{"compound": "indium gallium aluminum phosphide (In3GaAl3P7)", "space_group": "No. 160", "method": "HSE06", "theoretical smallest direct gap [eV]": 1.847}
{"compound": "Fr2CuF5", "space_group": "P4/mmm", "method": "HSE06", "formation energy [eV/atom]": -2.21}
{"compound": "iron gold carbide (Fe2AuC)", "space_group": "No. 12", "method": "PBEsol", "magnetic moment [μB/atom]": 0.83}
{"compound": "rubidium sodium phosphide (RbNa2P)", "space_group": "No. 166", "system": "same cell size and shape as RbNa2As", "method": "LDA", "theoretical smallest direct gap [eV]": 0.272}
{"compound": "intermetallic YPd", "space_group": "No. 63", "method": "PBEsol", "formation energy [eV/atom]": -0.89, "experiment": "YPd (phase not stated): formation enthalpy -190 kJ/mol (298 K, high temperature calorimetry)"}
{"compound": "gamma-Mg2SiO4", "system": "+3% uniaxial strain parallel to [111]", "method": "HSE06", "theoretical smallest direct gap [eV]": 6.734, "experiment": "unstrained Mg2SiO4 (forsterite, Pnma): band gap 7.8 eV"}
{"compound": "K5RbOTe2", "space_group": "No. 107", "method": "r2SCAN", "density [g/cm³]": 2.952, "mean distance to the nearest neighbour [Å]": 2.796, "lattice constant a [Å]": 7.643, "lattice constant c [Å]": 10.63, "mean distance from Rb to its nearest neighbour [Å]": 2.613, "mean distance from K to its nearest neighbour [Å]": 2.496}
{"compound": "In5GaSe3S3", "space_group": "No. 156", "system": "ε_biax = +2.25% in the (0001) plane", "method": "rVV10", "energy relative to the unstrained cell [meV/atom]": 6.704, "mean in-plane stress, positive in tension [GPa]": 1.640}
{"compound": "α-Ti", "space_group": "No. 194", "method": "r2SCAN", "density of states within about 0.2 eV of the Fermi level [states/eV per atom]": 0.932, "mean Fermi velocity [10⁵ m/s]": 3.113, "Drude plasma energy (mean over directions) [eV]": 3.910, "Drude plasma energy (in the basal plane) [eV]": 3.844, "Drude plasma energy (along c) [eV]": 4.038, "resistivity times mean free path, ρλ (mean over directions) [10⁻¹⁶ Ω m²]": 12.02, "experiment": "plasma energy 2.52 eV (Drude fit by eye to infrared optical constants)"}
{"compound": "strontium gallium tantalum oxide (Sr2GaTaO6)", "space_group": "No. 12", "method": "AM05", "volume [Å³/atom]": 12.3, "experiment": "Sr2GaTaO6 (I4/m): volume 12.27 Å³/atom (298 K, diffraction)"}
{"compound": "intermetallic Pt2MgGa", "space_group": "No. 123", "method": "PBEsol", "elastic constant C33 [GPa]": 214.8, "elastic constant C44 [GPa]": 74.20, "Poisson's ratio (Hill average)": 0.337, "longitudinal speed of sound in a polycrystal [km/s]": 4.225, "transverse speed of sound in a polycrystal [km/s]": 2.096, "elastic Debye temperature [K]": 283.9}
{"compound": "In3GaP3Sb", "space_group": "No. 25", "method": "HSE06", "electron effective mass [m_e]": 0.07}
{"compound": "mercury antimonide (HgSb2)", "space_group": "No. 98", "method": "PBEsol", "density of states within about 0.2 eV of the Fermi level [states/eV per atom]": 0.259}
{"compound": "KSeO2Br", "space_group": "No. 11", "method": "PBEsol", "lowest optical phonon at the zone centre (negative if imaginary) [cm⁻¹]": 12.33, "mean electronic relative permittivity": 4.708, "long-wavelength refractive index (mean over directions)": 2.170}
{"compound": "intermetallic Ta2AlCo5", "space_group": "No. 21", "system": "+2.4% uniaxial strain parallel to [100]", "method": "OFR2", "magnetic moment [μB/atom]": 0.33}
{"compound": "Zr2Ta2CN", "space_group": "No. 10", "method": "r2SCAN+D3(BJ)", "formation energy [eV/atom]": -1.00}